Calculated properties

monoclinic Ga₂ScBN₄ (Cm, no. 8) by GGA-PBEsol => volume per atom 10.5 Å^3/atom
GdGa2AlO6 (Cm) by SevenNet-l3i5 (machine-learned potential) => volume per atom 12.3 Å^3/atom
monoclinic TaWSe₄ (C2/m, no. 12), +3% strain applied along the [001] axis by PBE+D3(BJ) => volume per atom 20.9 Å^3/atom
NiAs-type titanium arsenide, (0001)-plane biaxial strain: -0.8% by LDA => volume per atom 16.6 Å^3/atom
hexagonal ordered Ge₁.₅Si₁.₅N₄ (P6̄, no. 174), P = 15 GPa by GGA-PBE => volume per atom 10.8 Å^3/atom
cotunnite-type barium iodide by GGA-PBE => volume per atom 44.3 Å^3/atom [measured: volume 42.18 Å³/atom (diffraction)]
orthorhombic ordered Sc₀.₈In₀.₂N (Immm, no. 71), (010)-plane biaxial strain: +1.6% by PET-OMat-S (machine-learned potential) => volume per atom 12.1 Å^3/atom
rhombohedral Ni₃Ag₃In₂ (R3m, no. 160), P = 20 GPa by PET-OMat-S (machine-learned potential) => volume per atom 14.0 Å^3/atom